DFT results

r²SCAN+D3(BJ) run on BaRa3F8 in Pm-3m finished: theoretical band gap = 6.74 eV
HSE run on SnTa, film with its surfaces parallel to the (001) planes, ~11 Å thick finished: theoretical band gap = 0.00 eV
HSEsol run on Mg3Y3Hg3Tl2In in Imm2 finished: theoretical band gap = 0.00 eV
r²SCAN run on (10-10)-oriented Ir2Mg surface in P63/mmc, 8.9 Å thick layer finished: theoretical band gap = 0.00 eV
HSE run on (110)-oriented InCrHf2 surface in P4/mmm, 4.6 Å thick layer finished: theoretical band gap = 0.00 eV
r²SCAN run on TaMg2N3, film with its surfaces parallel to the (100) planes, ~10 Å thick ({11-20} of the parent hexagonal lattice) finished: theoretical band gap = 3.17 eV
LDA run on YSi2, (110) film, about 8 Å thick finished: theoretical band gap = 0.00 eV
HSE run on K4RbF5 in C2/m finished: theoretical band gap = 7.97 eV
TPSS run on SnSO in P213 finished: theoretical band gap = 0.31 eV
BEEF-vdW run on (311)-oriented PtMn3 surface in Pm-3m, 6.5 Å thick layer (remark: doubtful) finished: theoretical band gap = 0.00 eV; vs experiment: bulk PtMn3 (cubic L1_2, Pm-3m): band gap = 0 eV (metallic, no gap)
HSE run on (010)-oriented Ir5Mo surface in C2/m, 7.7 Å thick layer finished: theoretical band gap = 0.00 eV
HSE run on FeBaN3 in C2/m (remark: doubtful) finished: theoretical band gap = 0.34 eV
HSE run on Ti5Ru6Sb in Immm, (001) surface, 19.6 Å film finished: theoretical band gap = 0.00 eV
HSE run on HfSnO4 in P2/c, (001) surface, 10.5 Å film finished: theoretical band gap = 4.11 eV
r²SCAN run on (001)-oriented trirutile nickel tantalate surface, 18.0 Å thick layer finished: theoretical band gap = 1.78 eV
HSE run on (11-20)-oriented AgAuSr surface in P-6m2, 9.4 Å thick layer finished: theoretical band gap = 0.00 eV
GGA-PBEsol run on Sc3Ru2Ir in P4/mmm, (110) surface, 4.5 Å film finished: theoretical band gap = 0.00 eV
HSE run on TiMoAl4 in Imma finished: theoretical band gap = 0.00 eV
r²SCAN run on (110)-oriented Pd2Ca3As4 surface in C2/m, 8.1 Å thick layer finished: theoretical band gap = 0.00 eV
GGA-PBEsol run on (010)-oriented Cd4S3Se surface in C2/m, 7.7 Å thick layer finished: theoretical band gap = 0.19 eV
GGA-PBEsol run on hafnium lead carbide (Hf2PbC) in P63/mmc, (11-20) face, 8.3 Å thick layer finished: theoretical band gap = 0.00 eV
HSE run on (001)-oriented CrMo surface in Fd-3m, 12.0 Å thick layer (remark: doubtful) finished: theoretical band gap = 0.00 eV
HSE03 run on Nb2Sn3 in Cmce, (001) surface, 10.6 Å film finished: theoretical band gap = 0.00 eV
r²SCAN run on (010)-oriented AuPtCa2 surface in P21/m, 6.6 Å thick layer finished: theoretical band gap = 0.00 eV
r²SCAN+rVV10 run on (110)-oriented AgAuMn surface in I4mm, 9.4 Å thick layer finished: theoretical band gap = 0.00 eV
GGA-PBEsol run on Zn2CuIrBa4 in P-6m2 finished: theoretical band gap = 0.00 eV
HSE run on ZrAg3KSe3S in R3m finished: theoretical band gap = 2.11 eV
SCAN run on (100)-oriented Sn2Pb3Se2Te3 surface in C2/m, 19.1 Å thick layer finished: theoretical band gap = 0.29 eV
PBEsol+DMFT run on MnTlCs2Cl6, film with its surfaces parallel to the (110) planes, ca. 8 Å thick, in the ordered crystal's own setting, outermost Cl sites occupied by Br finished: theoretical band gap = 0.00 eV
HSE run on (11-20)-oriented In2AgNi2 surface in P-3m1, 8.6 Å thick layer finished: theoretical band gap = 0.00 eV
HSEsol run on CsPb2Cl5 in Immm, (100) surface, 6.5 Å film finished: theoretical band gap = 3.90 eV; vs experiment: bulk CsPb2Cl5 (I4/mcm): optical gap = 4.46 eV (powder, diffuse reflectance onset)
r²SCAN run on Pt4Co5, film with its surfaces parallel to the (110) planes, parent-cubic {100} orientation, thickness of about 11 Å, with replacement of the outermost cobalt by iron finished: theoretical band gap = 0.00 eV